r2SCAN+D3(BJ)-ATM gives K$_{2}$TaNbO$_{6}$ (Cm) (+2% axial strain in the [001] direction) a calculated smallest direct gap of 3.150 eV.
HSE06 gives La2RhNiB2N2 (P-4m2) a calculated band gap of 0.0 eV.
HSE06 predicts that LaCo$_{2}$As$_{2}$ (I4/mmm) (remark: doubtful) has an energy of formation of -0.8 eV per atom.
LAK predicts that BaCaSbH (P6$_{3}$mc) has a volume of 34 Å³ per atom.
rSCAN predicts that Ru (Fm$\bar{3}$m) (under biaxial strain of +1% in the (111) plane) has a calculated band gap of 0.0 eV. Experiment gives unstrained Ru (P63/mmc) a band gap of 0 eV (a metal, no gap).
r2SCAN predicts that LuMn$_{2}$Sn$_{2}$ (I4/mmm) (remark: not the ground state) has a density of states within about 0.2 eV of the Fermi level of 0.484 states/eV per atom, a spin polarisation near the Fermi level of -56.26 % and a largest spin moment on one atom of 3.932 μB.
r2SCAN gives MnF$_{3}$ (C2/c) (AFM ↑↓↑↓) a density of states within about 0.4 eV of the Fermi level of 0.603 states/eV per atom, a largest spin moment on one atom of 3.587 μB and an energy relative to the parallel start of 453.1 meV per Mn atom. Experimentally, MnF3 (monoclinic, C2/c) has an ordered moment of 4 μB (for Mn, 4.2 K).
r2SCAN predicts that Sr$_{2}$Pt$_{4}$AgSb$_{3}$ (P$\bar{4}$m2) has an energy of formation of -0.8 eV per atom.